Computed values

## wurtzite InAs (space group P63mc)
DFT (LDA) results
volume: 27.6 Å³ per atom
experiment: InAs (F-43m): volume = 27.79 Å³/atom (diffraction)

## ScCu2InO4 (space group P2/m, monoclinic)
SevenNet-0 (machine-learned potential) results
remark: without LO-TO splitting
top optical phonon: 664 cm⁻¹

## silicon carbide (SiC) (space group R-3m, rhombohedral)
DFT-PBE results
volume: 11.1 Å³ per atom
experiment: SiC (24-layer polytype, R3m): volume = 10.37 Å³/atom (diffraction)

## Mg3Zn3W2N8 (space group Pm, monoclinic), +3% biaxial strain in the (001) plane, other dimensions held
DFT-PBE results
mean electron mass: 1.07 electron masses